Calculated properties

formula, symmetry, system, method, computed band-gap energy [eV], measured
Ag2GeTe3, Cmc21, -, PBE0, 1.28, Ag2GeTe3 (phase not stated): band gap 0.25 eV (electrical)
defect chalcopyrite Ga2MgSe4, -, -, r2SCAN+D3(BJ), 2.50, "band gap 2.96 eV (defect chalcopyrite-like, tetragonal, powder, 300 K, UV-Vis-NIR diffuse reflectance)"
Cu2MgGeSe4, I-42m, uniaxial [001] strain of -1.5%, DFT (r2SCAN), 0.50, -
CaSrNCl, R-3m, -, DD-r2SCANH, 4.05, -
Al7P2As5, R3m, cell parameters taken from Ga7P2As5, HISS, 2.31, -
PdNiCa2, Fm-3m, cell parameters taken from Ca2PtPd, hybrid DFT (HSE06), 0.00, -
hexagonal MoTe2, -, +1.5% shear deformation between [1-100] and [0001], hybrid DFT (HSE06), 1.16, "unstrained MoTe2 (P63/mmc): band gap 1.0 eV (single crystal, resistivity versus temperature)"
B7N5P2, I-4m2, pressurized to 20 GPa, vdW-DF-cx, 0.51, -
NbN, R3m, -, hybrid DFT (HSE06), 0.00, "NbN (δ, cubic, Fm-3m): band gap 0 eV (a metal, no gap)"
YTeF, Pnma, cell parameters taken from YSeF, DFT (r2SCAN), 1.54, -
OsBeSi, I4mm, -, N12, 0.48, -
Y3AgZn2, P-3m1, -, HSE12s, 0.00, -
HfLi2RbCsSe4, P2, -, DFT (LDA), 2.46, -
Sr2CdO2ClBr, I4mm, on the lattice of Sr2ZnO2ClBr, PBEsol+D3, 0.91, -
Se, R-3, -, r2SCANh, 2.02, band gap 1.9 eV (rhombohedral (Se6 rings))
KRbS5, Cm, -, HISS, 3.07, -
RhCuO2, P63/mmc, -, LDA+U, 0.68, "RhCuO2 (3-layer polytype, R-3m): band gap 1.9 eV (powder, absorption edge in diffuse reflectance)"
C2GeSi2, R-3m, -, hybrid DFT (HSE06), 0.00, -
ZnMg3S3Te, R3m, cell parameters taken from Cd3ZnS3Te, PBEsol+U, 1.68, -
AlLu3O, Pm-3m, -, OFR2, 0.00, -
Ni3Ti2, C2/m, -, DFT (PBEsol), 0.00, -
Zn3TeS2, I212121, -, r2SCAN+rVV10, 1.50, -
MoPdNi2Ge2, P4mm, -0.5% uniaxial strain along [001], hybrid DFT (HSE06), 0.00, -
GaIn3P2Sb2, C2, -, MN15, 1.74, -